Simulation summary

* Ca2Si2Br (R-3m): r2SCAN+rVV10 formation energy -0.99 eV atom⁻¹
* wulfenite (PbMoO4) (I41/a): the Bethe-Salpeter equation (on r2SCAN's bands) S_1 exciton binding energy (BSE) 0.523 eV, energy of the first bright exciton relative to the lowest singlet exciton 0.000 meV, total oscillator strength of the lowest bright exciton 4.00 per nm³, oscillator strength of the first bright exciton along its strongest polarization direction 6.0 per nm³, ΔE_ST 134.9 meV
* CaZn(SeCN)4 (P1): r2SCAN average volume per atom 24.3 Å³ per atom
* ZrCoBi intermetallic (F4̄3m, No. 216): PET-OMAD (∂P/∂T)_V at 300 K (MLIP) 3.46 MPa/K
* strontium ruthenium phosphide SrRu₂P₂ (I4/mmm, No. 139): PBEsol thermal pressure coefficient at 300 K (PBEsol) 2.22 MPa/K
* LiI (P63mc): r2SCAN+rVV10 average volume per atom 32.1 Å³ per atom [expt.: LiI (Fm-3m): volume 27.00 Å³/atom (diffraction)]
* ZrPdCuBi (F-43m): r2SCAN average volume per atom 18.8 Å³ per atom
* potassium trichloride (P2₁, No. 4): r2SCAN r2SCAN electronic dielectric constant 3.15